{"formula": "YRe2FeO8", "sg": "P2/c, no. 13", "xc": "PBE+U", "formation energy [eV per atom]": -2.31}
{"formula": "ZrTiN2Cl2", "sg": "Pmm2, no. 25", "xc": "PET-OMAD-S+D3(BJ) (machine-learned potential)", "bulk modulus [GPa]": 53}
{"formula": "MoAlN2", "sg": "P4/mmm", "xc": "GGA-PBEsol", "remark": "without LO-TO splitting", "highest zone-center phonon frequency [cm⁻¹]": 553}
{"formula": "Sc2GaAlO6", "sg": "R3", "xc": "r2SCAN0", "theoretical band gap [eV]": 7.80}
{"formula": "rock salt ZrN", "sg": "Fm-3m, no. 225", "xc": "rev-vdW-DF2", "volume [Å³ per atom]": 12.0, "measured": "volume 11.99 Å³/atom (diffraction)"}
{"formula": "ZrMoGeSi3", "sg": "Amm2, no. 38", "xc": "SCAN", "remark": "doubtful: it includes the strain energy of another functional's geometry", "formation energy [eV per atom]": -0.28}
{"formula": "PdSi2", "sg": "I4/mcm", "xc": "GGA-PBEsol", "remark": "without LO-TO splitting", "highest zone-center phonon frequency [cm⁻¹]": 391}
{"formula": "Ba2RuSnO6", "sg": "P4/mmm, no. 123", "xc": "GGA-PBEsol", "formation energy [eV per atom]": -2.06}
{"formula": "AuGaBi2", "sg": "P4/mmm, no. 123", "xc": "MACE-MPA-0 (machine-learned potential)", "shear modulus (Hill average) [GPa]": 5.57, "Young's modulus (Hill average) [GPa]": 16.19, "Poisson's ratio (Hill average)": 0.455, "longitudinal speed of sound in a polycrystal [km/s]": 2.441, "transverse speed of sound in a polycrystal [km/s]": 0.702, "elastic Debye temperature [K]": 81.31}
{"formula": "CrPTe4", "case": "sheet", "xc": "LDA", "work function [eV]": 5.03}
{"formula": "YSc3Ga2N6", "sg": "P3m1", "xc": "GGA-PBEsol", "theoretical smallest direct gap [eV]": 0.802}
{"formula": "SnMoS4", "sg": "Imma, no. 74", "case": "at 0.5 GPa", "xc": "GGA-PBEsol", "longest distance from Mo to its first shell of neighbours [Å]": 2.416, "change in volume [%]": -1.460}
{"formula": "wurtzite ZnTe", "sg": "P6_3mc, no. 186", "case": "-3% uniaxial deformation along [0001], cell otherwise fixed", "xc": "GGA-PBEsol", "remark": "doubtful", "uniaxial stress, positive in tension [GPa]": -3.333}
{"formula": "NiAs-type PdSb", "xc": "GGA-PBEsol", "density of states within about 0.2 eV of the Fermi level [states/eV per atom]": 0.461, "mean Fermi velocity [10⁵ m/s]": 7.579, "Drude plasma energy (mean over directions) [eV]": 6.777, "Drude plasma energy (in the basal plane) [eV]": 6.845, "Drude plasma energy (along c) [eV]": 6.639, "resistivity times mean free path, ρλ (mean over directions) [10⁻¹⁶ Ω m²]": 10.15}
{"formula": "CoNiTe2", "sg": "P-3m1, no. 164", "case": "+2% uniaxial deformation along [0001]", "xc": "r²SCAN", "theoretical band gap [eV]": 0.00}
{"formula": "Ta5Al2C3", "sg": "R-3m, no. 166", "xc": "SevenNet-l3i5 (machine-learned potential)", "shear modulus (Hill average) [GPa]": 77.25, "Young's modulus (Hill average) [GPa]": 204.6, "elastic constant C11 [GPa]": 290.1, "elastic constant C12 [GPa]": 138.4, "elastic constant C13 [GPa]": 149.8, "elastic constant C33 [GPa]": 291.4}